First-principles data

* Cu2LiP2 (space group I4/mmm), +1.2% uniaxial strain along [001]: PET-OMat-S (machine-learned potential) strain energy E_s 1.056 meV per atom, uniaxial tensile stress (negative in compression) 1.991 GPa
* Pd2Pt2GeSi (space group Cm): PBEsol density of states N(E) averaged over approximately E_F ± 0.4 eV 0.323 states/eV per atom
* ScInO3 (space group P63/mmc): PBE static dielectric constant κ 16.8
* SbAlP2 (space group R3m): PET-OMAD-S (machine-learned potential) lowest optical-branch frequency at the BZ center (negative for an imaginary mode) 63.24 cm^-1
* SnHfSe4 (space group P-3m1): HSE06 theoretical energy band gap 0.94 eV
* TiSn3Se8 (space group C2/m), -1% biaxial strain in the (100) plane: PBE+D3(BJ) (remark: doubtful) density of states N(E) averaged over approximately E_F ± 0.4 eV 0.263 states/eV per atom
* chromium(III) tantalate (CrTaO4) (space group I41md), no spin: PBE+U (remark: doubtful: it includes the strain energy of another functional's geometry) ΔE vs. ferromagnetic start 3796 meV per Cr atom
* antifluorite disodium sulfide: PBE unit-cell parameter a 6.561 Å, crystal density 1.835 g/cm3, average distance from each atom to its closest neighbor 2.841 Å, minimum first-shell distance around Na 2.841 Å, maximum first-shell Na–neighbour separation r_max 2.841 Å; vs measured: a = 6.53 Å (fluorite, X-ray diffraction), density 1.856 g/cm³ (cubic, 287 K)
* MoSSe, sheet: PBEsol (remark: doubtful) CBM depth below vacuum 3.61 eV
* W2SSe3 (space group P3m1): rev-vdW-DF2 theoretical energy band gap 0.78 eV
* Co5Ru (space group P2/m): PBE unit-cell parameter a 4.396 Å, b 2.529 Å, length of lattice vector c 6.191 Å, crystal density 9.547 g/cm3, average distance from each atom to its closest neighbor 2.489 Å, lattice parameter β (conventional cell) 90.21 degrees
* YPb3 (space group Pm-3m), at 10 GPa: PBE lowest optical-branch frequency at the BZ center (negative for an imaginary mode) 81.94 cm^-1
* 21R-zinc(II) sulfide (space group R3m), started as R3m (form 1): LDA average volume per atom 18.6 Å³/atom; vs measured: ZnS (8-layer polytype, P63mc): volume 19.71 Å³/atom (diffraction)
* ZrHf3S8 (space group P2/m), on the lattice of Hf3TiS8: PBE theoretical energy band gap 0.63 eV
* monoclinic CoSb2 (space group P21/c), +1% biaxial strain in the (001) plane: PET-OMat-S (machine-learned potential) strain energy E_s 2.521 meV per atom, average in-plane stress (tensile positive) 1.903 GPa
* Cu2ClBr (space group P3m1), +1.6% biaxial strain in the (0001) plane: GFN1-xTB (tight binding) hole effective mass (harmonic mean over directions) 3.524 mₑ, strain energy E_s 2.563 meV per atom, average in-plane stress (tensile positive) 1.133 GPa